Computed values

Na3GaF6 [R-3], Ge substituting for Ga, 1 in 4 by DD-RSH-CAM => calculated widest gap near the Fermi level 6.149 eV, calculated gap between filled and empty levels 5.745 eV, net spin moment of the cell 1 μB, largest spin moment on one atom 0.286 μB
Ba₃FeO₄ [R3̄c, rhombohedral] by hybrid DFT (HSE06) => calculated widest gap near the Fermi level 3.261 eV, calculated gap between filled and empty levels 3.261 eV, largest spin moment on one atom 3.506 μB
InGa₂As₃ [P1, triclinic], Pb_In center, 1 out of 6 by hybrid DFT (HSE06) => calculated widest gap near the Fermi level 0.546 eV, calculated gap between filled and empty levels 0.000 eV
α-MoO3 [Pnma], Li substituting for Mo, 25% Li by hybrid DFT (HSE06) => calculated widest gap near the Fermi level 2.156 eV, calculated gap between filled and empty levels 2.156 eV, net spin moment of the cell 3 μB, largest spin moment on one atom 0.825 μB [expt.: undoped MoO3 (Pnma): band gap 2.9 eV (crystalline)]
Zr₃GeO₈ [I4̄2m, tetragonal], Ga_Zr center (4-fold site), 1 out of 12 by hybrid DFT (HSE06) => calculated widest gap near the Fermi level 5.524 eV, calculated gap between filled and empty levels 0.000 eV, net spin moment of the cell 1 μB, largest spin moment on one atom 0.113 μB
Rh2O3(II)-type Al₂O₃, aluminum-site vanadium, with 6.25% vanadium by hybrid DFT (HSE06) => calculated widest gap near the Fermi level 3.420 eV, calculated gap between filled and empty levels 3.420 eV, net spin moment of the cell 2 μB [expt.: undoped Al2O3 (sapphire, R-3c): band gap 9.0 eV]
ordered Cd₀.₅Hg₀.₅S [I4̄2d, tetragonal] by GW (G₀W₀@r²SCAN) => calculated widest gap near the Fermi level 0.690 eV, calculated gap between filled and empty levels 0.690 eV
M-fergusonite LuNbO₄, Gd_Lu center, 1 out of 4 by DFT (r2SCAN) => calculated widest gap near the Fermi level 4.094 eV, calculated gap between filled and empty levels 4.094 eV
AgAlS₂ [P3m1, trigonal], Bi_S center (4-fold site), with 5.56% bismuth by r²SCAN+D3(BJ) (remark: doubtful: the moment doesn't fit the electron count, so bands are partly filled on this k-mesh) => calculated widest gap near the Fermi level 0.631 eV, calculated gap between filled and empty levels 0.000 eV [expt.: undoped AgAlS2 (I-42d): band gap 3.13 eV (single crystal, room-temperature gap)]
Ag₂Al₂STe₃ [C2, monoclinic], P_S center, 1 out of 6 by hybrid DFT (HSE06) => calculated widest gap near the Fermi level 1.841 eV, calculated gap between filled and empty levels 0.000 eV
MgSiO3 post-perovskite [Cmcm], Pt substituting for Si, 1 in 6 by hybrid DFT (HSE06) => calculated widest gap near the Fermi level 4.370 eV, calculated gap between filled and empty levels 4.370 eV [expt.: undoped MgSiO3 (enstatite, Pbca): band gap 8.8 eV (300 K, normal-incidence specular reflectance)]
Mg₂SiO₄ [Cmc2₁, orthorhombic], As_Si center, 1 out of 6 by r²SCAN0 => calculated widest gap near the Fermi level 2.579 eV, calculated gap between filled and empty levels 2.557 eV, net spin moment of the cell 1 μB, largest spin moment on one atom 0.220 μB [expt.: undoped Mg2SiO4 (forsterite, Pnma): band gap 8.8 eV (298 K, approximate value)]
γ-CuMoO4 [P-1], Ag substituting for Cu (site 2 of 3), 1 in 6 by DFT (r2SCAN) => calculated widest gap near the Fermi level 0.521 eV, calculated gap between filled and empty levels 0.521 eV
KMgCl₃ [P4/mbm, tetragonal] by r²SCAN0 => calculated widest gap near the Fermi level 7.357 eV, calculated gap between filled and empty levels 7.357 eV
BaCoSe₂O₈ [R3̄, rhombohedral], neutral V_O center (4-fold site), simulation box of 36 atoms by DD-RSH-CAM => calculated widest gap near the Fermi level 5.862 eV, calculated gap between filled and empty levels 5.862 eV, net spin moment of the cell 9 μB, largest spin moment on one atom 2.801 μB
Sr₂ZnO₂I₂ [C2/m, monoclinic], Al_Zn center, 1 out of 6 by hybrid DFT (HSE06) => calculated widest gap near the Fermi level 1.861 eV, calculated gap between filled and empty levels 1.470 eV, net spin moment of the cell 1 μB, largest spin moment on one atom 0.065 μB
α-Zn₃V₂O₈, Nb_Zn center (site 2 of 2), 1 out of 6 by DFT (r2SCAN) => calculated widest gap near the Fermi level 2.291 eV, calculated gap between filled and empty levels 0.000 eV [expt.: undoped Zn3V2O8 (Cmce): band gap 2.96 eV (powder, UV-vis absorption edge with integrating sphere)]
AlPS4 [C2/m], neutral P interstitial, 48-atom cell by HSE06+D3(BJ) => calculated widest gap near the Fermi level 1.396 eV, calculated gap between filled and empty levels 1.396 eV, net spin moment of the cell 1 μB
ZnSiO3 [Pnma], In substituting for Si, 25% In by DD-r²SCANH => calculated widest gap near the Fermi level 3.378 eV, calculated gap between filled and empty levels 1.331 eV, net spin moment of the cell 1 μB, largest spin moment on one atom 0.522 μB
Ga₅AlP₆ [Pmm2, orthorhombic], neutral Al_P center (site 2 of 4), simulation box of 24 atoms by HISS (remark: doubtful: the moment doesn't fit the electron count, so bands are partly filled on this k-mesh) => calculated widest gap near the Fermi level 0.412 eV, calculated gap between filled and empty levels 0.000 eV, net spin moment of the cell 1.5 μB, largest spin moment on one atom 0.233 μB
CdZn₄S₄Se [I4̄m2, tetragonal], I_Se center, 1 out of 5 by optPBE-vdW => calculated widest gap near the Fermi level 1.563 eV, calculated gap between filled and empty levels 0.000 eV
LaY₂AlO₆ [Pmn2₁, orthorhombic], Lu_La center, 1 out of 4 by DFT (r2SCAN) => calculated widest gap near the Fermi level 4.102 eV, calculated gap between filled and empty levels 4.102 eV
ordered In₀.₇₅Ga₀.₂₅S [Pm, monoclinic], Se_S center (site 4 of 4), 1 out of 16 by hybrid DFT (HSE06) => calculated widest gap near the Fermi level 2.644 eV, calculated gap between filled and empty levels 2.644 eV
ordered In₀.₇₅Al₀.₂₅Sb [I4̄2m, tetragonal] by hybrid DFT (HSE06) => calculated widest gap near the Fermi level 0.780 eV, calculated gap between filled and empty levels 0.780 eV
AlBN₂ [P4̄m2, tetragonal], neutral V_N center (next to 4 Al), simulation box of 32 atoms by hybrid DFT (HSE06) => calculated widest gap near the Fermi level 1.690 eV, calculated gap between filled and empty levels 1.302 eV, net spin moment of the cell 1 μB, largest spin moment on one atom 0.063 μB
Mg2Si [Fm-3m] by r²SCAN+SOC => calculated widest gap near the Fermi level 0.438 eV, calculated gap between filled and empty levels 0.438 eV [expt.: band gap 0.78 eV (optical indirect gap)]
CuH₃NCl [I2₁3, cubic], neutral V_Cl center, simulation box of 48 atoms by hybrid DFT (HSE06) (remark: doubtful) => calculated widest gap near the Fermi level 1.121 eV
α-quartz GeO2 [P3121], Li substituting for Ge, 1 in 9 by DD-r²SCANH (remark: doubtful) => calculated widest gap near the Fermi level 4.048 eV [expt.: undoped GeO2 (hexagonal, quartz type, P3121): band gap 6.6 eV]
phenacite-type Ge₃N₄, Ta_Ge center, 1 out of 12 by hybrid DFT (HSE06) (remark: doubtful: a hybrid seldom loses a moment, so this one has probably kept a false state from its start) => calculated widest gap near the Fermi level 3.530 eV, calculated gap between filled and empty levels 0.000 eV, net spin moment of the cell 0.000 μB, largest spin moment on one atom 0.000 μB
Ge₂N₂O [Cmc2₁, orthorhombic], Si_Ge center, 1 out of 16 by hybrid DFT (HSE06) => calculated widest gap near the Fermi level 4.595 eV, calculated gap between filled and empty levels 4.595 eV
Sr2CuSi2O7 [P-421m], N substituting for O (site 1 of 3), 7.14% N by hybrid DFT (HSE06) => calculated widest gap near the Fermi level 2.082 eV, calculated gap between filled and empty levels 2.082 eV, net spin moment of the cell 3 μB, largest spin moment on one atom 0.791 μB
R-Nb₂O₅ [C2/m, monoclinic], As_O center (next to 2 Nb), 1 out of 30 by hybrid DFT (HSE06) => calculated widest gap near the Fermi level 1.632 eV, calculated gap between filled and empty levels 0.000 eV [expt.: undoped Nb2O5 (orthorhombic, Pbam): band gap 3.5 eV]